{"formula": "Ca₄Sr₂TeSe₅", "sg": "C2", "xc": "evGW0@r²SCAN", "calculated band gap [eV]": 3.62}
{"formula": "RuKF₆", "sg": "P312", "xc": "GW (G₀W₀@HSE06)", "calculated band gap [eV]": 6.79}
{"formula": "Hg₂Tl₂RbCsS₄", "sg": "P2", "case": "+0.5% isotropic strain within the (001) plane", "xc": "HSE06", "calculated band gap [eV]": 2.25}
{"formula": "Zn₃Hg₂Cd₂Te₇", "sg": "R3m", "xc": "r²SCAN+rVV10", "calculated band gap [eV]": 0.60}
{"formula": "Sc₄CS₂", "sg": "Cmmm", "xc": "r2SCAN", "calculated band gap [eV]": 0.00}
{"formula": "CuRuLaCa", "sg": "Amm2", "xc": "HSE06", "calculated band gap [eV]": 0.00}
{"formula": "Be₄Te₃Se", "sg": "Amm2", "case": "+2% isotropic strain within the (010) plane", "xc": "mBJ", "calculated band gap [eV]": 2.41}
{"formula": "NbS", "sg": "Cmcm", "xc": "HSE06", "calculated band gap [eV]": 0.00}
{"formula": "MgHg5Se4Te2", "sg": "P31m", "xc": "HSE06", "calculated band gap [eV]": 0.33}
{"formula": "Na₄Fr₄Te₃Se", "sg": "I4mm", "case": "under uniaxial strain of +3% in the [110] direction", "xc": "HSE06", "calculated band gap [eV]": 2.36}
{"formula": "RuTa₃", "sg": "Immm", "xc": "HISS", "calculated band gap [eV]": 0.00}
{"formula": "Mo₃TiS₂Se₆", "sg": "P3m1", "case": "-4.5% isotropic strain within the (0001) plane", "xc": "vdW-DF3-opt1", "calculated band gap [eV]": 0.00}
{"formula": "Zn₆S₃Se₂Te", "sg": "P3m1", "case": "+1.5% isotropic strain within the (0001) plane", "xc": "LDA+SOC", "calculated band gap [eV]": 0.00}
{"formula": "Co₂WGeSi₂", "sg": "P4mm", "xc": "LDA", "calculated band gap [eV]": 0.00}
{"formula": "GaCdPSe", "sg": "R3m", "xc": "r2SCAN", "calculated band gap [eV]": 1.05}
{"formula": "monoclinic NO₂", "sg": "P2₁/c", "case": "at p = 2 GPa", "xc": "DD-RSH-CAM", "calculated band gap [eV]": 6.79}
{"formula": "Nb2Ru", "sg": "P-3m1", "xc": "LDA", "calculated band gap [eV]": 0.00}
{"formula": "LaNaTe₂", "sg": "R3̄m", "xc": "TM", "calculated band gap [eV]": 1.42}
{"formula": "Al₃As₂Sb", "sg": "P3m1", "xc": "r2SCAN", "calculated band gap [eV]": 1.08}
{"formula": "AlGa₂InP₄", "sg": "P4̄2m", "xc": "HSE12", "calculated band gap [eV]": 2.50}
{"formula": "TiTaB₄", "sg": "Pmmm", "case": "superlattice with a 1 + 1 repeat", "xc": "HSE06", "calculated band gap [eV]": 0.00}
{"formula": "CuAl3As2Se2", "sg": "P-4m2", "xc": "HSE06", "calculated band gap [eV]": 2.07}
{"formula": "SnCu₄SiS₆", "sg": "Cm", "xc": "HISS", "calculated band gap [eV]": 2.20, "lab value": "Cu2Sn0.5Si0.5S3 (alloy, Cc): band gap = 1.4 eV"}
{"formula": "In₂AuAg", "sg": "Amm2", "case": "with the lattice vectors of AgZnIn₂", "xc": "WC", "calculated band gap [eV]": 0.00}
{"formula": "Sn₈Co₃Fe", "sg": "P422", "xc": "BLYP", "calculated band gap [eV]": 0.00}
{"formula": "Al₄GaP₅", "sg": "I4̄", "xc": "HSE06", "calculated band gap [eV]": 2.28}
{"formula": "Sn₈Rh₃Co", "sg": "P422", "xc": "HSEsol", "calculated band gap [eV]": 0.00}
{"formula": "Ba₄TeS₃", "sg": "Pm3̄m", "xc": "TASK", "calculated band gap [eV]": 3.37}
{"formula": "TaNaCs₂Te₂Se₂", "sg": "C2", "xc": "MN12-SX", "calculated band gap [eV]": 2.32}
{"formula": "IrY", "sg": "P6₃/mmc", "case": "with the lattice vectors of LaIr", "xc": "HISS", "calculated band gap [eV]": 0.00}
{"formula": "In2Ga2AsSb3", "sg": "Cm", "case": "at 3 GPa", "xc": "BLYP", "calculated band gap [eV]": 0.00}
{"formula": "YSi2", "sg": "P6/mmm", "case": "+3.6% uniaxial strain along [1-100]", "xc": "HISS", "calculated band gap [eV]": 0.00, "lab value": "unstrained YSi2 (phase not stated): band gap = 0 eV (metallic, no gap)"}